monoclinic Hf4GeSi3 in No. 11; r2SCAN; formation energy per atom: -0.81 eV per atom
monoclinic Ba3V4O13 in No. 15; r2SCANh; formation energy per atom: -2.97 eV per atom
face-centered tetragonal indium; r2SCAN; formation energy per atom: 0.00 eV per atom
orthorhombic Hf2Sn in No. 62; r2SCAN+rVV10; formation energy per atom: -0.40 eV per atom
tetragonal Mg2ZnN2 in No. 139; HSE06; formation energy per atom: -0.46 eV per atom
orthorhombic Mg3Sn2O7 in No. 36; r2SCANh; formation energy per atom: -2.36 eV per atom
LaGaTe2 in R-3m; HSEsol; formation energy per atom: -1.14 eV per atom
tetragonal Zr2Zn in No. 139; r2SCAN; formation energy per atom: -0.20 eV per atom
K4HgP2 in R-3m; HSE06+D3; formation energy per atom: -0.44 eV per atom
orthorhombic ZrTiCo in No. 62; r2SCAN; formation energy per atom: -0.23 eV per atom
monoclinic Fe8Al2Ge in No. 12; r2SCAN; formation energy per atom: -0.12 eV per atom
triclinic CuC2NH5I in No. 2; HSE06+D3; formation energy per atom: -0.19 eV per atom
rhombohedral CdAl4As4Se in No. 160; r2SCAN; formation energy per atom: -0.64 eV per atom
tetragonal NdScGe in No. 139; r2SCAN; formation energy per atom: -0.84 eV per atom
orthorhombic Mn4FeGa in No. 38; r2SCAN; formation energy per atom: -0.06 eV per atom
triclinic Sr2Bi4Ti5O18 in No. 1; HSE06; formation energy per atom: -2.52 eV per atom
orthorhombic CaAlO(BO3) in No. 37; r2SCAN; formation energy per atom: -3.15 eV per atom
orthorhombic ZnGaSnSb3 in No. 20; r2SCAN+rVV10; formation energy per atom: -0.12 eV per atom
monoclinic Li4CoMn3(PO4)4 in No. 6; r2SCAN+U; formation energy per atom: -2.47 eV per atom
tetragonal Nb5Ga3 in No. 140; PBEsol; formation energy per atom: -0.37 eV per atom [measured: formation enthalpy -212 kJ/mol (powder, high-temperature direct synthesis calorimetry)]
tetragonal cadmium orthogermanate (Cd2GeO4) in No. 95; HSE06; formation energy per atom: -1.37 eV per atom
SnTe5 in P2/m; r2SCAN+rVV10; formation energy per atom: -0.06 eV per atom
Li2ErCuBr6 in C2; HSEsol; formation energy per atom: -1.59 eV per atom
trigonal TiNi3Al2 in No. 164; r2SCAN; formation energy per atom: -0.64 eV per atom
monoclinic Sc3Te2S2 in No. 12; r2SCAN; formation energy per atom: -1.80 eV per atom
orthorhombic CsLaZnTe3 in No. 63; r2SCAN+rVV10; formation energy per atom: -1.35 eV per atom
orthorhombic tin(IV) selenide (SnSe2) in No. 43; r2SCAN; formation energy per atom: -0.39 eV per atom [measured: SnSe2 (P-3m1): formation enthalpy -124.7 kJ/mol (298 K)]
rhombohedral thallium hexafluoroantimonate (TlSbF6) in No. 166; r2SCAN+rVV10; formation energy per atom: -2.49 eV per atom
LiAsO3 in R3c, no spin; HSE06; formation energy per atom: -1.46 eV per atom
monoclinic strontium hexahydroxocuprate(II) (Sr2Cu(OH)6) in No. 14; r2SCAN+U; formation energy per atom: -1.71 eV per atom
tetragonal Pd3Ge in No. 140; r2SCAN; formation energy per atom: -0.42 eV per atom
CuAu-ordered GaAlN2; HSE06; formation energy per atom: -1.02 eV per atom